Computed values

When Ag substituting for Mg (site 2 of 3) in MgZnO2 (P3m1) (1 in 9) is calculated with PET-OMat-S (machine-learned potential), the substitution energy is 6.06 eV.

When MnScS2 (P4/mmm) is calculated with MS-PBEl, the net magnetic moment is 1.09 μB per atom.

We ran SG4 on the point defect Pb_{Al} in Al2CuIr (Fm-3m) (1-in-16 replacement) (remark: doubtful) and found that its substitution energy is 3.16 eV.

When the (010) surface plane of CdAg2GeSe3Te (Cm) (t_film = 4.2 Å) is calculated with PET-OMAD-S (machine-learned potential), the surface energy is 0.43 J/m².

When Rh3Ta (P6_3/mmc) is calculated with GGA-PBEsol, the volume is 14.2 Å³ per atom. In the lab, Rh3Ta (Pm-3m) shows a volume of 14.38 Å³/atom (diffraction).

When the point defect V_{F} (q = 0) (site 5 of 6) in a sheet of MnAs2F12 (supercell size: 45 atoms, reference: pure elements) is calculated with HSE (remark: doubtful: it includes the strain energy of another functional's geometry), the formation energy is 4.33 eV.

We ran HSE on CuAu2 (Pnma) (remark: doubtful: it includes the strain energy of another functional's geometry) and found that its formation energy is -0.05 eV per atom.

We ran PBEsol+DMFT on the point defect Vac_{O} (q = 0) (site 2 of 3) in V2BaO6 (C2/m) (27-atom supercell) and found that its largest lasting moment of a d shell in the paramagnet is 0.891 μB and its largest instantaneous moment of a d shell is 1.635 μB.

When the point defect Ga_{Zn} in ZnBaP2O7 (P-1) (1-in-4 replacement) is calculated with PET-OMat-S+D3(BJ) (machine-learned potential), the substitution energy is 0.28 eV.

We ran HSE on BaAg2SiS2Te2 (C2) and found that its formation energy is -0.83 eV per atom.

When SnZrHf2SeS7 (P1) is calculated with r²SCAN+rVV10, the energy of mixing from Hf2ZrSnSe8 and Hf2ZrSnS8 in the C2/m structure is -1.501 meV/atom.

We ran HISS on the (110) surface plane of ZrMgN2 (I4_1/amd) (t_film = 7.9 Å) and found that its calculated smallest direct gap is 2.222 eV.

When the (10-10) surface plane of Al3AsSb2 (P6_3mc) (t_film = 11.0 Å) is calculated with r²SCAN, the electron affinity is 3.95 eV.

When 1T-PdTe2 is calculated with DFT-LDA, the density of states within about 0.4 eV of the Fermi level is 0.468 states/eV per atom.

We ran GGA-PBEsol on I substituting for S (4-fold site) in Mo3S4 (R-3) (1 in 16) (remark: doubtful: the cell isn't fully relaxed) and found that its substitution energy is 0.95 eV.

When the (11-20) surface plane of Sn2ZnNi4Y (R-3m) (t_film = 4.2 Å) is calculated with GAM (remark: doubtful: it includes the strain energy of another functional's geometry), the surface energy is 1.22 J/m².

When the (010) surface plane of Zn2CdS3 (Cc) (t_film = 17.6 Å) is calculated with r²SCAN, the surface energy is 0.51 J/m².

We ran GGA-PBEsol on SrIrZnSn (R3m) (remark: without LO-TO splitting) and found that its highest zone-center phonon frequency is 200 cm⁻¹.

We ran HSE on the (010) surface plane of Mo2C (Pnnm) (t_film = 10.4 Å) (remark: doubtful: it includes the strain energy of another functional's geometry) and found that its surface energy is 3.24 J/m².

When the (110) surface plane of PtRh (I4_1/amd) (t_film = 9.5 Å) is calculated with WC (remark: doubtful: it includes the strain energy of another functional's geometry), the surface energy is 2.52 J/m².

We ran GGA-PBEsol on the point defect Ni_{Cu} (next to 6 Co and 6 Cu) in Cu3Ag3Co2 (R-3m) (8.33% Ni-doped) and found that its lattice constant a is 2.664 Å, its lattice constant c is 51.70 Å, its mean distance from the doped site to its 12 nearest neighbours is 2.553 Å and its change in volume per atom is -0.296 %.

We ran r²SCAN on the (10-10) surface plane of In3Sb2 (P-3m1) (t_film = 8.5 Å) (remark: doubtful) and found that its work function is 4.40 eV.

When the (001) surface plane of Sr2O5I (C2) (t_film = 16.9 Å) is calculated with vdW-DF2 (remark: doubtful: it includes the strain energy of another functional's geometry), the surface energy is 0.61 J/m².

We ran HSEsol on the (110) surface of Ti4MoBi (C2/m) (12.9 Å film) and found that its work function is 3.95 eV.

We ran HISS on SnO (Pca2_1) and found that its calculated band gap is 2.55 eV. Measurements on SnO (P4/nmm) find a band gap of 0.7 eV.

When the point defect V_{S} (q = 0) in ScSeS (P-1) (36-atom supercell) is calculated with r²SCAN, the mean outward shift of the defect site's first shell of neighbours is 0.354 Å and the largest shift of a host atom is 0.481 Å.

When a slab cut parallel to the (100) plane of Sc3SiN (approximately 9 Å thick, indexed in the ordered unit cell, with Lu on the outermost Sc sites) is calculated with GGA-PBEsol, the density of states within about 0.2 eV of the Fermi level is 0.853 states/eV per atom.

When the point defect Ba_{i} (q = 0) in ordered Ba0.5Sr0.5Al2O4 (P-31m) (42-atom supercell) is calculated with rev-vdW-DF2, the calculated widest gap near the Fermi level is 4.183 eV and the calculated gap between filled and empty levels is 0.354 eV.

When LiNbO3-type TiMgO3 is calculated with DFT-LDA, the hole mass (harmonic mean over directions) is 1.870 m_e.

We ran r²SCAN+SOC on the point defect V_{Zn} (q = 0) (site 1 of 5) in ordered Cd0.25Hg0.125Zn0.625S (P1) (supercell size: 32 atoms, reference: pure elements) and found that its formation energy is 4.46 eV.

We ran r²SCAN on ScAuZnIn (F-43m) (remark: doubtful) and found that its density of states within about 0.2 eV of the Fermi level is 0.324 states/eV per atom and its mean Fermi velocity is 7.868 10⁵ m/s.

When the point defect P_{S} in Au3CsS2 (P-3m1) (1-in-12 replacement) is calculated with SCAN+rVV10 (remark: doubtful: it includes the strain energy of another functional's geometry), the substitution energy is 1.39 eV.